{"formula": "Al6Zn2Sr", "sg": "P4/mmm", "xc": "rev-vdW-DF2", "remark": "doubtful", "average DOS within approximately ±0.4 eV of the Fermi level [states/eV per atom]": 0.403}
{"formula": "Bi2Pt", "sg": "Pnnm", "xc": "SevenNet-l3i5 (machine-learned potential)", "cell volume per atom [Å^3/atom]": 27.5, "expt.": "Bi2Pt (Pa-3): volume = 25.08 Å³/atom (diffraction)"}
{"formula": "(11-20)-oriented CaSrNCl surface", "sg": "R3m", "case": "7.5 Å thick film", "xc": "HISS", "remark": "doubtful: it includes the strain energy of another functional's geometry", "specific surface energy [J/m²]": 0.87}
{"formula": "Bi2InO4F", "sg": "C2/m", "case": "(010) surface, 8.5 Å film", "xc": "HSE", "average nearest-neighbor distance [angstrom]": 2.127, "film thickness measured between the outermost atomic centers [angstrom]": 7.353, "min. internuclear distance [angstrom]": 1.996}
{"formula": "HAlSeO5", "sg": "C2/c", "xc": "r²SCAN", "computed bandgap energy [eV]": 3.78}
{"formula": "GaZnZr4", "sg": "P4/mcc", "case": "neutral vacancy on the Zr sublattice, periodic cell with 24 atoms", "xc": "DFT-LDA", "average DOS within approximately ±0.4 eV of the Fermi level [states/eV per atom]": 1.138}
{"formula": "Sn4Ge4S3Se5", "sg": "Pm", "case": "Sb at the Se position (site 4 of 5), substitution level 1/10", "xc": "HSE", "computed maximum gap around the Fermi energy [eV]": 0.801, "computed electronic gap between occupied and empty levels [eV]": 0.000}
{"formula": "GaSF", "sg": "P3m1", "case": "sheet, 1 layer", "xc": "HISS", "computed bandgap energy [eV]": 5.35}
{"formula": "PtTiSi", "sg": "P63mc", "case": "neutral Ti-on-Si antisite, periodic cell with 36 atoms", "xc": "mBEEF", "average DOS within approximately ±0.4 eV of the Fermi level [states/eV per atom]": 0.483}
{"formula": "Sr2AlO3H", "sg": "I4mm", "case": "neutral Sr vacancy (next to 4 H and 5 O), 35-atom cell", "xc": "HSE", "computed maximum gap around the Fermi energy [eV]": 4.510, "computed electronic gap between occupied and empty levels [eV]": 0.000, "net spin magnetization integrated over the cell [Bohr magnetons]": 2, "maximum local spin moment [Bohr magnetons]": 0.296}
{"formula": "(1 0 0)-oriented Sr3SeTe2 surface", "sg": "Immm", "case": "9.1 Å thick film", "xc": "HSEsol", "computed smallest direct gap [eV]": 2.571}
{"formula": "CdSiP2 chalcopyrite", "case": "Sb at the P position, substitution level 1/16", "xc": "GGA-PBEsol", "ΔE_sub [eV]": 1.01}
{"formula": "(1 0 0)-oriented V5Si surface", "sg": "Cmmm", "case": "8.1 Å thick film", "xc": "GGA-PBEsol", "specific surface energy [J/m²]": 2.66}
{"formula": "HgScCsF6", "sg": "P312", "xc": "evGW@r2SCAN", "computed maximum gap around the Fermi energy [eV]": 8.195, "computed electronic gap between occupied and empty levels [eV]": 8.195}
{"formula": "(10-10)-oriented Pd3MnMg2 surface", "sg": "P-3m1", "case": "11.4 Å thick film", "xc": "GGA-PBEsol", "remark": "not the ground state", "specific surface energy [J/m²]": 1.56}
{"formula": "(11-20)-oriented CrLaAs2 surface", "sg": "R-3m", "case": "8.0 Å thick film", "xc": "MACE-MPA-0 (machine-learned potential)", "specific surface energy [J/m²]": 0.94}
{"formula": "(10-10)-oriented Ni6Ge2Si surface", "sg": "P-62m", "case": "16.7 Å thick film", "xc": "optPBE-vdW", "E_vac − EF [eV]": 5.01}
{"formula": "Bi2ZnF12", "case": "two-dimensional crystal", "xc": "HISS", "E_vac − E_VBM [eV]": 13.01}
{"formula": "CdI2-type SiS2", "case": "Mo at the Si position, substitution level 1/9", "xc": "HSE", "remark": "doubtful", "computed maximum gap around the Fermi energy [eV]": 0.969}
{"formula": "Zn3Cd3S4Te2", "sg": "Cm", "case": "neutral Zn-on-Cd antisite (site 3 of 3), 36-atom supercell, elemental reference states", "xc": "HSE", "remark": "doubtful: it includes the strain energy of another functional's geometry", "formation enthalpy [eV]": -0.18}
{"formula": "InNi8Ca3", "sg": "R3m", "case": "neutral vacancy on the Ni sublattice (site 1 of 4), periodic cell with 36 atoms", "xc": "rMS-RPBEl", "average DOS within approximately ±0.4 eV of the Fermi level [states/eV per atom]": 0.858}
{"formula": "ZnCa3", "sg": "Pnma", "xc": "GGA-PBEsol", "frequency of the lowest Γ-point optical mode (negative values denote imaginary frequencies) [cm⁻¹]": 46.10}
{"formula": "Ta2Nb4MoC7", "sg": "R-3m", "xc": "BEEF-vdW", "average DOS within approximately ±0.4 eV of the Fermi level [states/eV per atom]": 0.403}
{"formula": "PtIr6Fe", "sg": "P4/mmm", "case": "neutral vacancy on the Ir sublattice (next to 8 Ir and 4 Pt), 32-atom supercell, elemental reference states", "xc": "SevenNet-0 (machine-learned potential)", "formation enthalpy [eV]": 0.91}
{"formula": "ZnAu2Pt", "sg": "P4mm", "xc": "HSE", "average DOS within approximately ±0.4 eV of the Fermi level [states/eV per atom]": 0.243}
{"formula": "FePt8", "sg": "I4/mmm", "case": "(100) surface, 8.3 Å film", "xc": "MACE-MPA-0 (machine-learned potential)", "specific surface energy [J/m²]": 2.10}
{"formula": "NiFe3Ti4", "sg": "Pmmm", "case": "Ta at the Ti position (next to 8 Fe), substitution level 1/16", "xc": "GGA-PBEsol", "average DOS within approximately ±0.4 eV of the Fermi level [states/eV per atom]": 0.845}
{"formula": "VW3S7Se", "sg": "Pm", "case": "neutral vacancy on the S sublattice (site 4 of 7), periodic cell with 24 atoms", "xc": "TM", "average DOS within approximately ±0.4 eV of the Fermi level [states/eV per atom]": 0.366}
{"formula": "GaMo2C MAX phase", "xc": "HSE", "average DOS within approximately ±0.4 eV of the Fermi level [states/eV per atom]": 0.442}
{"formula": "Nb3Ti3Zr", "sg": "P21/m", "xc": "MACE-MPA-0 (machine-learned potential)", "cell volume per atom [Å^3/atom]": 18.5}
{"formula": "Zn5Mg3Co", "sg": "P-62m", "xc": "r²SCAN", "average DOS within approximately ±0.4 eV of the Fermi level [states/eV per atom]": 0.475, "formation energy referenced to the P-62m phases of CoZn8 and CoMg8 [meV per atom]": -81.28}
{"formula": "Ge4Si3C", "sg": "Cm", "xc": "WC", "average DOS within approximately ±0.4 eV of the Fermi level [states/eV per atom]": 0.073}